Formula, Symmetry, Case, Method, Remark, Result, lab value
MoTi2SiGe5, C2, -, RPA@r2SCAN, -, formation energy -0.32 eV atom⁻¹, -
BiInCs2I6, R3, on the lattice of Rb2InBiI6, hybrid DFT (HSE06), -, calculated lowest direct bandgap 1.151 eV, -
In2O3, Cmc21, +1.5% biaxial strain in the (001) plane, GW (G₀W₀@HSE06), -, calculated lowest direct bandgap 3.384 eV, "unstrained In2O3 (bixbyite, Ia-3): optical gap = 3.71 eV"
Ta2MoSe4, C2/m, -, PET-OMat-S (machine-learned potential), without LO-TO splitting, maximum zone-center phonon frequency (no LO-TO splitting) 251 cm⁻¹, -
InSiO3, P-31m, -, hybrid DFT (HSE06), -, formation energy -2.04 eV atom⁻¹, -
SnY2C, P6_3/mmc, -, SevenNet-l3i5 (machine-learned potential), -, bulk modulus 85 GPa, -
Fe3GeO4, I-42m, -, DFT (r2SCAN), not the ground state, "near-Fermi-level density of states (DOS, window half-width ≈ 0.2 eV) 0.359 states/eV per atom; spin polarization ratio near the Fermi energy -100 %; maximum local spin moment 3.609 μB", -
Co2FeAl, Fm-3m, -, hybrid DFT (HSE06), -, "near-Fermi-level density of states (DOS, window half-width ≈ 0.2 eV) 0.207 states/eV per atom; spin polarization ratio near the Fermi energy 30.17 %; maximum local spin moment 3.062 μB", "CoFe0.5Al0.5 (Pm-3m): ordered moment = 2.68 μB (film, 10 nm, for Fe, 300 K, XMCD sum rules)"
ordered Cu2Zn0.5Hg0.5GeSSe3, Cm, -, GAM, -, formation energy -0.21 eV atom⁻¹, -
Cu2Au2O3, I4_1/amd, on the lattice of Ag2Cu2O3, hybrid DFT (HSE06), doubtful, maximum local spin moment 0.704 μB, -
tellurium, R-3, at 0.5 GPa, sX-LDA, -, calculated lowest direct bandgap 1.016 eV, Te (P3221) at ambient pressure: band gap = 0.33 eV
ordered BaMg2Zn0.5Cd0.5Cu, P4mm, -, DFT-PBEsol, without LO-TO splitting, maximum zone-center phonon frequency (no LO-TO splitting) 232 cm⁻¹, -